Simulation summary

HSE06 run on In3AsP2 (space group Cc) finished: calculated energy gap = 1.00 eV
r2SCANh run on PbTeSe3 (space group Pnma) finished: calculated energy gap = 0.84 eV
r2SCAN run on Y2Co3Al9 intermetallic (space group Cmcm) finished: calculated energy gap = 0.00 eV
HSE06 run on NaSbBr4 (space group C2/c) finished: calculated energy gap = 3.41 eV
HSE06+D3 run on AlZnSbTe (space group R3m) finished: calculated energy gap = 1.96 eV
DD-r2SCANH with spin-orbit coupling run on BeSr2Si2O7 (space group P-421m) finished: calculated energy gap = 8.85 eV
DD-r2SCANH with spin-orbit coupling run on Zn2TeO5 (space group C2/c) finished: calculated energy gap = 4.27 eV
HSE06 run on ilmenite-type SnTiO3 (space group R-3) finished: calculated energy gap = 1.89 eV [expt.: band gap = 1.82 eV (powder, diffuse reflectance)]
HSE06+D3 run on CaPbI4 (space group C2/m) finished: calculated energy gap = 3.33 eV
HSE06 run on bismuth aluminum oxide Bi3Al5O12 (space group Ia-3d) finished: calculated energy gap = 4.36 eV
HSE06 run on sodium zinc antimonide (NaZnSb) (space group P63/mmc) finished: calculated energy gap = 1.49 eV
r2SCAN+U+rVV10 run on strontium manganese oxide Sr2Mn2O5 (space group Pbam) finished: calculated energy gap = 1.98 eV
G0W0 with spin-orbit coupling run on CdBeO2 (space group I-42d) finished: calculated energy gap = 3.42 eV
HSE06 run on strontium hafnium tin oxide Sr23Hf4SnO32 (space group Cmmm) finished: calculated energy gap = 3.51 eV
HSE06 run on Y3AsO6 (space group R-3) finished: calculated energy gap = 3.83 eV
DD-r2SCANH run on calcite (calcium carbonate) finished: calculated energy gap = 9.66 eV
r2SCAN run on Cu16PbB14PoSe32 (space group I-4) finished: calculated energy gap = 0.17 eV
r2SCAN run on tantalum diantimonide (TaSb2) (space group C2/m) finished: calculated energy gap = 0.00 eV [expt.: band gap = 0 eV (a metal, no gap)]
r2SCAN run on Zr4Zn2S (space group Fd-3m) finished: calculated energy gap = 0.00 eV
HSE06 run on DyMg4O(BO3)3 (space group Cm) (remark: 4f levels left out) finished: calculated energy gap = 5.98 eV
HSE06 run on platinum selenide PtSe (space group P42/mmc) finished: calculated energy gap = 0.93 eV
HSE06 run on cobalt rhodium vanadium sulfide Co8Rh15VS32 (space group R-3m) finished: calculated energy gap = 1.36 eV
HSE06 run on Ga31TiSb24As8 (space group P1) finished: calculated energy gap = 0.96 eV
G0W0 with spin-orbit coupling run on KYSiS4 (space group P21) finished: calculated energy gap = 4.72 eV
HSE06 run on CaSr3Cl4F4 (space group P4mm) finished: calculated energy gap = 7.17 eV
HSE06 run on Gd3AuO6 (space group P-1) finished: calculated energy gap = 3.51 eV
r2SCAN+rVV10 run on rubidium cadmium tin telluride Rb2CdSnTe4 (space group I-42m) finished: calculated energy gap = 1.09 eV
PBE0 run on Ca7BiZr8B16O48 (space group P-1) finished: calculated energy gap = 2.70 eV
HSE06 run on delafossite CuGaO2 (space group R-3m) finished: calculated energy gap = 2.46 eV [expt.: band gap = 2.55 eV (powder, optical absorption)]
r2SCAN run on Hf6CN (space group P-31c) finished: calculated energy gap = 0.00 eV
HSE06 run on ZnTi5N6 (space group C2/m) finished: calculated energy gap = 0.00 eV
HSE06 run on RuSi4P4 (space group P1) finished: calculated energy gap = 2.23 eV [expt.: optical gap = 1.9 eV (at an unstated temperature, by diffuse reflectance)]